Simulation summary

## Cs2ZrI6 (cesium zirconium iodide) (space group Fm-3m, cubic)
SCAN results
calculated band gap: 2.03 eV

## Hg3O2Cl2(001) surface (space group P2_1/c, monoclinic), 9.6-Å-thick slab
DFT (PBE) results
remark: doubtful: the cells may differ in a second way, such as a distortion that only some of them made, so their differences needn't come from the stated change
calculated band gap: 1.71 eV

## CSi2N4 (space group P21/m)
HSE06@PBE results
calculated band gap: 3.62 eV

## GeS2 (germanium disulfide) (space group P4_2/nmc, tetragonal)
PBE+D3(BJ) results
calculated band gap: 1.06 eV
lab value: GeS2 (phase not stated): band gap = 3.4 eV

## ordered AlP0.8As0.2(100) surface (space group I-4, tetragonal), 8.7-Å-thick slab
HSE06@PBE results
calculated band gap: 1.20 eV

## Li4GeSiS6 (space group Cm), (010) surface, 17.7 Å film
HSEsol results
calculated band gap: 3.41 eV

## SrCaNb2O6 (space group P4mm)
DFT-LDA results
calculated band gap: 0.00 eV

## alpha-quartz silica(0001) surface (space group P3_121, trigonal), 9.1-Å-thick slab
HSEsol results
calculated band gap: 5.31 eV
lab value: bulk SiO2 (quartz, P3121): band gap = 9.0 eV (approximate)

## rhombohedral molybdenum disulfide, two-dimensional structure, N = 2 layers
PBE+D3(BJ) results
calculated band gap: 1.19 eV

## VLaLiO4(100) surface (space group P4/nmm, tetragonal), 3.8-Å-thick slab
DFT (PBE) results
calculated band gap: 0.00 eV

## AlGaO3(11-20) surface (space group R3c, rhombohedral), 7.3-Å-thick slab
HSE06@PBE results
calculated band gap: 3.95 eV
lab value: AlGaO3 (alloy, R-3c): band gap = 6.45 eV (film, XPS energy-loss onset)

## Bi3Y4Sb (space group Pm-3m, cubic)
r2SCAN meta-GGA results
calculated band gap: 0.00 eV

## ordered Hg0.5Zn0.5Se(11-20) surface (space group R3m, rhombohedral), 8.3-Å-thick slab
HSE06 hybrid DFT results
calculated band gap: 1.93 eV

## ordered Sb2Se1.5Te1.5(010) surface (space group C2/m, monoclinic), 8.3-Å-thick slab
DFT (PBE) results
calculated band gap: 0.68 eV
lab value: bulk Sb2Se1.5Te1.5 (alloy): optical gap = 0.09 eV (optical properties)

## GeSb2SeTe3 (space group R3m), sheet, 1 layer
r²SCAN+rVV10 results
calculated band gap: 0.47 eV

## B2 rubidium iodide(110) surface, 15.4-Å-thick slab
PBEsol+D3 results
calculated band gap: 3.30 eV
lab value: bulk RbI (rocksalt, Fm-3m): band gap = 6.1 eV

## 2H-SnS2 (space group P-3m1), sheet, 4 layers
DFT-LDA results
calculated band gap: 1.27 eV
lab value: SnS2 (P-3m1): band gap = 2.27 eV (monolayer)

## Al2B2N3P (space group Cm, monoclinic)
r2SCAN meta-GGA results
calculated band gap: 0.00 eV

## B4AlSb5 (space group Imm2, orthorhombic)
HSE06@PBE results
calculated band gap: 0.66 eV

## Cd3Se2Te(11-20) surface (space group P3m1, trigonal), 4.4-Å-thick slab
TPSS results
calculated band gap: 2.10 eV

## Zr2MgO5(001) surface (space group Cmcm, orthorhombic), 5.2-Å-thick slab
DFT (PBEsol) results
calculated band gap: 3.51 eV

## marcasite-type FeSe2 (space group Pnnm), (100) surface, 7.0 Å film
DFT (PBE) results
remark: doubtful
calculated band gap: 0.00 eV
lab value: bulk FeSe2 (Pnnm): band gap = 0.9 eV

## ordered Cd0.25Zn0.75S0.75Se0.25 (space group Cm, monoclinic)
HSE06@PBE results
calculated band gap: 2.44 eV

## ordered Si0.5Ge0.5(001) surface (space group C2/c, monoclinic), slab thickness 11.1 Å, H-passivated
HSE06@PBE results
calculated band gap: 1.74 eV
lab value: Si0.5Ge0.5 (alloy, amorphous): optical gap = 1.43 eV (film, hydrogenated a-Si,Ge:H, about 50 at.% Ge, magnetron sputtered, Tauc plot)

## CdZnMg5Se7 (space group Imm2, orthorhombic)
HSE06 hybrid DFT results
calculated band gap: 1.18 eV

## AlGaSc4N6 (space group C2/m, monoclinic)
PBE0 results
calculated band gap: 2.37 eV

## ZrGeSi4N8 (space group Pm, monoclinic)
revPBE results
calculated band gap: 2.50 eV

## AlBAs2(11-20) surface (space group R3m, rhombohedral), 9.2-Å-thick slab
PBE0@PBE results
calculated band gap: 1.60 eV

## Zn2SO (space group P-4m2, tetragonal)
r2SCAN meta-GGA results
calculated band gap: 0.98 eV
lab value: ZnO0.5S0.5 (alloy): band gap = 2.6 eV (films by pulsed laser deposition and ALD)

## Cu5Ni(010) surface (space group C2/m, monoclinic), 7.2-Å-thick slab
DFT (PBE) results
calculated band gap: 0.00 eV

## CuPt-ordered GaAs0.5Sb0.5(11-20) surface, 8.5-Å-thick slab
RPBE results
calculated band gap: 0.82 eV
lab value: bulk GaAs0.5Sb0.5 (alloy, F-43m): band gap = 0.81 eV

## NbBiK2O6 (space group Fm-3m, cubic)
HSE06@PBE results
calculated band gap: 2.21 eV